Simulation summary

strontium copper oxide (SrCu$_{2}$O$_{3}$) (Cmmm) (ε$_{biax}$ = -1.2% in the (010) plane) was studied in PET-MAD-S 1.6 (machine-learned potential), where its V/N equals 13.0 Å^3/atom. hafnium tin oxide (HfSn$_{2}$O$_{6}$) (P$\bar{3}$m1) was studied in PBEsol, where its V/N equals 10.9 Å^3/atom. Measurements on unstrained Mo5Si3 (I4/mcm) find a volume of 14.17 Å³/atom (diffraction). tetragonal Mo$_{5}$Si$_{3}$ (ε$_{biax}$ = +1% in the (001) plane) was studied in PBEsol, where its V/N equals 14.2 Å^3/atom. Within LDA, WSSe (P$\bar{6}$m2) is found to have a V/N of 18.3 Å^3/atom. Within PBE+D3(BJ), tantalum platinum sulfide (TaPtS$_{4}$) (P2/m) is found to have a V/N of 19.1 Å^3/atom. Within PBEsol, iridium molybdenum oxide (IrMoO$_{5}$) (Amm2) (ε$_{biax}$ = +1.6% in the (001) plane) is found to have a V/N of 13.3 Å^3/atom. Experimentally, unstrained IrGe (Pnma) has a volume of 15.37 Å³/atom (diffraction). Within PET-OMat-S (machine-learned potential), iridium germanide (IrGe) (Pnma) (ε$_{biax}$ = +0.5% in the (001) plane) is found to have a V/N of 16.1 Å^3/atom. TiMoGe2 (P-6m2) was studied in PBE, where its V/N equals 16.1 Å^3/atom. InAlPAs (Pmm2) (-0.5% uniaxial strain along [001]) was studied in PET-OMAD-S (machine-learned potential), where its V/N equals 24.0 Å^3/atom. Experiment gives K2AgSbS4 (Pnn2) a volume of 27.04 Å³/atom (diffraction). K$_{2}$AgSbS$_{4}$ (Fddd) was studied in PBE, where its V/N equals 30.3 Å^3/atom. In experiments on VC (Fm-3m), the volume is 9.14 Å³/atom (diffraction). B1 VC was studied in PBEsol, where its V/N equals 8.7 Å^3/atom. Within vdW-DF2, Mg$_{3}$Ag$_{4}$In intermetallic (R$\bar{3}$m) (ε$_{biax}$ = -0.5% in the (0001) plane) is found to have a V/N of 20.4 Å^3/atom. Measurements on ZrSi (Cmcm) find a volume of 17.49 Å³/atom (diffraction). zirconium silicide (ZrSi) (Fm$\bar{3}$m) was studied in r2SCAN+rVV10, where its V/N equals 19.6 Å^3/atom. Al$_{2}$GaNP$_{2}$ (P3m1) was studied in PET-OMAD-S+D3(BJ) (machine-learned potential), where its V/N equals 16.7 Å^3/atom. When unstrained GaN (P63mc) is measured, the volume is 11.52 Å³/atom (diffraction). alpha-GaN (ε$_{biax}$ = +1.5% in the (0001) plane) was studied in Tersoff (force field), where its V/N equals 11.6 Å^3/atom. Within MACE-MPA-0 (machine-learned potential), ordered Ta$_{0.25}$Nb$_{0.75}$P (P1) is found to have a V/N of 15.5 Å^3/atom. Within PBEsol, ordered Sn$_{0.5}$Si$_{0.5}$O$_{2}$ (I4$_{1}$md) (ε$_{biax}$ = +1.2% in the (001) plane) is found to have a V/N of 10.2 Å^3/atom. LaPd2P2 (I4/mmm) was studied in PET-OMat-S (machine-learned potential), where its V/N equals 17.8 Å^3/atom. Within PET-OMat-S (machine-learned potential), ordered SnS$_{1.5}$Se$_{0.5}$ (Ima2) (ε$_{biax}$ = -1% in the (001) plane) is found to have a V/N of 24.8 Å^3/atom. As measured, CdGa2Te4 (I-4) has a volume of 31.32 Å³/atom (diffraction). Within PBE, defect chalcopyrite CdGa2Te4 (I-4) is found to have a V/N of 33.7 Å^3/atom. GeSn3C4 (R3m) was studied in optB88-vdW, where its V/N equals 16.4 Å^3/atom. Hf2Nb2CrN5 (I4/mmm) was studied in PBEsol, where its V/N equals 10.5 Å^3/atom. Within PBEsol, ordered Sc$_{0.25}$Ga$_{0.25}$Al$_{0.5}$N (Cm) (under 5 GPa pressure) is found to have a V/N of 11.4 Å^3/atom. ordered Ba$_{0.5}$Sr$_{0.5}$TiO$_{3}$ (P4/mmm) (ε$_{biax}$ = -0.75% in the (001) plane) was studied in LDA, where its V/N equals 11.8 Å^3/atom. ordered Si$_{0.5}$Sn$_{0.5}$ (C2/c) was studied in r2SCAN, where its V/N equals 24.6 Å^3/atom. La2YScO6 (Amm2) (at 5 GPa) was studied in PBEsol, where its V/N equals 14.3 Å^3/atom. Within r2SCAN+D3(BJ), W2TaReS8 (P-6m2) (+1% uniaxial strain along [11-20]) is found to have a V/N of 18.4 Å^3/atom. Measurements on unstrained Cu2ZnSiS4 (Pmn21) find a volume of 18.26 Å³/atom (296 K, diffraction). Cu$_{2}$ZnSiS$_{4}$ (Pmn2$_{1}$) (ε$_{biax}$ = -1.2% in the (001) plane) was studied in PET-OMat-S (machine-learned potential), where its V/N equals 18.0 Å^3/atom. Measurements on ZrN (Fm-3m) find a volume of 11.99 Å³/atom (diffraction). zirconium nitride (ZrN) (P6$_{3}$/mmc) was studied in PBE, where its V/N equals 14.2 Å^3/atom. Within EAM (force field), FeCoPtNi (P4mm) is found to have a V/N of 11.5 Å^3/atom. Within PBEsol, ordered Ga$_{0.75}$Al$_{0.25}$N (P$\bar{4}$3m) (under uniaxial strain of +0.5% in the [111] direction) is found to have a V/N of 11.2 Å^3/atom. Within PBE, FePtPdNi (Pmmm) (+2% uniaxial strain along [001]) is found to have a V/N of 13.8 Å^3/atom.